DFT results

Calculations on Nb4LiO5 (Pmmn) (non-spin-polarized) with r²SCAN yield a volume of 11.0 Å³ per atom.
With r²SCAN+rVV10, we obtain for Fe2SeS2 (P1) a volume of 15.6 Å³ per atom.
Calculations on MgBaS2 (I-42d) with r²SCANh yield a volume of 26.9 Å³ per atom.
Calculations on GaAuCaO4 (C2/c) with r²SCAN yield a volume of 12.4 Å³ per atom.
Calculations on Sn2Si (C2221) with r²SCAN yield a volume of 32.0 Å³ per atom.
Calculations on CoMgSb2 (P3) with r²SCAN+rVV10 yield a volume of 23.2 Å³ per atom.
When Y2BaTe4 (Pnma) is measured, the volume is 34.95 Å³/atom (diffraction). Calculations on Y2BaTe4 (C2/m) with r²SCAN+rVV10 yield a volume of 38.8 Å³ per atom.
With r²SCAN, we obtain for CuCr2V (P4mm) a volume of 12.8 Å³ per atom.
Calculations on Cu3HfO5 (Cm) with r²SCAN yield a volume of 11.4 Å³ per atom.
Calculations on Ni4Li10GeO11 (P-1) with r²SCAN+U yield a volume of 9.7 Å³ per atom.
In the lab, Fe2TiO5 (C2/c) shows a volume of 10.43 Å³/atom (diffraction). Calculations on Fe2TiO5 (C2) with r²SCAN+U yield a volume of 10.5 Å³ per atom.
With r²SCAN+U, we obtain for Ti3Fe8O16 (I-42d) a volume of 11.4 Å³ per atom.